Within DFT-PBEsol, the point defect Ag_Ge (site 4 of 8) in Ge₈SSe₆Te in P1, #1 (1 in 24) is found to have a cell parameter a of 3.914 Å, a length of lattice vector b of 6.969 Å, a length of lattice vector c of 13.59 Å, a mean distance between the dopant and its 6 nearest neighbours of 2.858 Å and a per-atom volume change ΔV/V_0 of -0.913 %. Within DFT-r2SCAN, Ca3Ag2Al7 in R-3m is found to have a cell parameter a of 5.603 Å and a length of lattice vector c of 26.72 Å. In experiments on it, a = 5.614, c = 26.788 Å (diffraction). The point defect Cr_Mo (site 1 of 3) in WMo₃S₆Te₂ in P3m1, #156 (1 in 9) was studied in r2SCAN+rVV10, where its cell parameter a equals 3.251 Å, its length of lattice vector c equals 25.78 Å, its mean distance between the dopant and its 6 nearest neighbours equals 2.344 Å and its per-atom volume change ΔV/V_0 equals -0.742 %. Within r2SCAN+D3(BJ), the point defect As_S (site 1 of 5) in Hf₃Ta₂S₅Se₅ in P3m1, #156 (1 in 15) is found to have a cell parameter a of 3.591 Å, a length of lattice vector c of 30.29 Å, a mean distance between the dopant and its 3 nearest neighbours of 2.560 Å and a per-atom volume change ΔV/V_0 of 0.334 %. Within DFT-HSE06, K₂CuP in Cmcm, #63 is found to have a cell parameter a of 9.885 Å, a length of lattice vector b of 7.423 Å and a length of lattice vector c of 5.804 Å. In₃Ga₂AlAs₆ in Pmm2, #25 was studied in DFT-r2SCAN, where its cell parameter a equals 4.156 Å, its length of lattice vector b equals 12.47 Å and its length of lattice vector c equals 5.906 Å. Within DFT-r2SCAN, Ti₅TaIr₂ in P-4m2, #115 is found to have a cell parameter a of 5.028 Å and a length of lattice vector c of 5.005 Å. The point defect As_P in rock-salt plutonium phosphide (1 in 16) was studied in DFT-PBEsol, where its cell parameter a equals 5.586 Å, its mean distance between the dopant and its 6 nearest neighbours equals 2.833 Å and its per-atom volume change ΔV/V_0 equals 0.695 %. Within DFT-r2SCAN, Hf substituting for Mo (next to 4 Mo and 4 Nb) in TaNb2Mo3 in Cmmm (1 in 12) is found to have a cell parameter a of 3.231 Å, a length of lattice vector b of 4.636 Å, a length of lattice vector c of 13.54 Å, a mean distance between the dopant and its 8 nearest neighbours of 2.852 Å and a per-atom volume change ΔV/V_0 of 1.417 %. Within r2SCAN+D3(BJ), Bi substituting for Sn in Sn2GeS2Se4 in C2/m (1 in 6) is found to have a cell parameter a of 13.80 Å, a length of lattice vector b of 3.715 Å, a length of lattice vector c of 8.874 Å, a mean distance between the dopant and its 6 nearest neighbours of 2.757 Å and a per-atom volume change ΔV/V_0 of 1.418 %. Within DFT-r2SCAN, Tl₂CrFCl₃ in Immm, #71 is found to have a cell parameter a of 3.953 Å, a length of lattice vector b of 5.260 Å, a length of lattice vector c of 16.59 Å, a volumetric mass density of 5.644 g/cm^3, a nearest-neighbor distance averaged over all atoms of 2.567 Å and an average nearest-neighbor distance for chlorine atoms of 2.557 Å. Within r2SCAN+D3(BJ), the point defect W_Se (site 1 of 3) in hafnium triselenide in P2₁/m, #11 (1 in 24) is found to have a cell parameter a of 5.314 Å, a length of lattice vector b of 3.693 Å, a length of lattice vector c of 9.275 Å, a mean separation between the doped site and its nearest neighbour (NN) of 2.522 Å and a per-atom volume change ΔV/V_0 of -3.579 %.